First-principles data

1. AlPdSc2 in No. 123: DFT (r2SCAN) cell volume per atom 18.6 Å^3/atom
2. ZrScN2 in No. 166: r2SCAN+rVV10 cell volume per atom 11.6 Å^3/atom
3. triclinic potassium gadolinium double molybdate: DFT (r2SCAN) cell volume per atom 14.4 Å^3/atom; vs expt.: KGdMo2O8 (Pbcn): volume = 15.51 Å³/atom (293 K, diffraction)
4. GaCoMnV in No. 216, without spin polarization: DFT (r2SCAN) cell volume per atom 11.5 Å^3/atom